First-principles data

* poitevinite (H2CuSO5), sheet, 1 layer thick: LDA+U largest spin moment on one atom 0.674 μB
* Se2 Ta1 (P63/mmc), sheet, 1 layer thick: LDA density of states within about 0.2 eV of the Fermi level 0.798 states/eV per atom
* ordered Hf0.5Ti0.5Si2 (Amm2), neutral titanium-on-silicon antisite (site 4 of 4), 30-atom simulation cell, with respect to the elemental phases: r2SCAN (remark: doubtful: it includes the strain energy of another functional's geometry) formation energy 1.2 eV
* Ca1 S2 Se2 Sn3 (P4/mmm): vdW-DF-C09 calculated band gap 0.0 eV
* (100)-oriented Mg1 O3 Si1 surface (C2/m), film thickness 10.3 Å: PBEsol electron affinity 3.3 eV
* marcasite-type RuSb2 (Pnnm), neutral N interstitial, 24-atom cell, Ru-rich: SevenNet-l3i5 (machine-learned potential) formation energy 1.5 eV
* As1 Br1 Ta1, neutral vacancy on the arsenic sublattice in a sheet, 36-atom simulation cell, with respect to the elemental phases: PBE formation energy 1.2 eV
* Hf1 Se1 Te1 (P3m1), sheet, 2-layer: PBE+D3(BJ) (remark: doubtful) work function 4.8 eV
* Bi1 Br4 S4 Sb3 (Pm): PBE+D3 (remark: doubtful: it includes the strain energy of another functional's geometry) formation energy -0.6 eV per atom
* Ge1 Mo3 Si5 (Cm): PET-OMAD-S (machine-learned potential) bulk modulus 196 GPa
* K2NaAlF6 (Fm-3m), (110) surface, 11.5 Å film: SevenNet-l3i5 (machine-learned potential) surface energy 0.5 J/m²
* (100)-oriented O4 Ta1 Y1 surface (P21), film thickness 15.5 Å: RPBE ionization energy 6.4 eV
* (11-20)-oriented Al1 O3 Y1 surface (P3m1), film thickness 6.6 Å: HSE06@PBE ionization energy 6.5 eV
* GaAlPSb (R3m), Ge substituting for P, 1 in 7: PBEsol lattice constant a 4.075 Å, lattice constant c 20.40 Å, mean distance from the doped site to its 4 nearest neighbours 2.457 Å, change in volume per atom 0.564 %
* B4 Fe1 Ni3 (Pm), cobalt-for-iron substitution, site fraction 1/4: SevenNet-l3i5 (machine-learned potential) substitution energy 0.0 eV
* S3 Se1 Sn1 Ti1 (Ima2), neutral vacancy on the tin sublattice, calculated in a cell of 24 atoms: PBEsol density of states within about 0.4 eV of the Fermi level 0.250 states/eV per atom
* PdCoIr2Si8 (Cmmm), Cu substituting for Ir, 1 in 4: AM05 (remark: doubtful: it includes the strain energy of another functional's geometry) substitution energy 1.9 eV
* (010)-oriented Al1 Ga1 In1 P3 surface (Imm2), film thickness 7.9 Å: PBEsol calculated band gap 1.1 eV
* AlB2-type YB2: PBEsol formation energy -0.6 eV per atom
* ZB GaAs, neutral copper interstitial, in the gallium-rich limit, using a cell of 32 atoms: PET-OMat-S (machine-learned potential) formation energy 1.5 eV
* Co3 Ni1 Si4 (R3): LDA volume 10 Å³ per atom
* wurtzite BP: HSE06@PBE calculated band gap 1.7 eV; vs measured: BP (F-43m): band gap 2.0 eV (298 K)
* (001)-oriented Ge1 Sc1 surface (Cmcm), film thickness 5.6 Å: LDA (remark: doubtful: it includes the strain energy of another functional's geometry) surface energy 1.7 J/m²
* ordered Zn0.5Cd0.5S0.25Se0.25Te0.5 (Pm): PBE (remark: doubtful: it includes the strain energy of another functional's geometry) energy of mixing from Cd4SSeTe2 and Zn4SSeTe2 in the R3m structure 11.66 meV/atom
* Cd4MgHg3S4Se4 (P3m1): PBE (remark: doubtful: it includes the strain energy of another functional's geometry) formation energy -0.5 eV per atom
* SnGe2SeTe2 (P3m1), (11-20) surface, 4.2 Å film: PBE ionization energy 4.5 eV
* Ga2NAs (P3m1), (11-20) surface, 3.6 Å film: PBE electron affinity 3.3 eV
* (11-20)-oriented C1 Ge2 Si3 surface (P3m1), film thickness 3.6 Å: LDA electron affinity 4.6 eV
* ordered Ga0.25Al0.75N (Pm), silicon-for-aluminum substitution (site 1 of 3), site fraction 1/12: LDA calculated widest gap near the Fermi level 3.527 eV, calculated gap between filled and empty levels 0.000 eV; vs measured: Ga0.25Al0.75N (alloy, wurtzite, P63mc): band gap 5.25 eV (film, 300 K, deep-UV photoluminescence)
* V2MnFe (P4/mmm), (110) surface, 8.0 Å film: BLYP (remark: doubtful: it includes the strain energy of another functional's geometry) surface energy 2.2 J/m²
* (110)-oriented F6 Ge1 K1 Na1 surface (F-43m), film thickness 11.7 Å: PBE electron affinity 3.1 eV
* Fe1 Pb4 Pd1 (I422): PBEsol lattice constant a 6.832 Å, lattice constant c 5.729 Å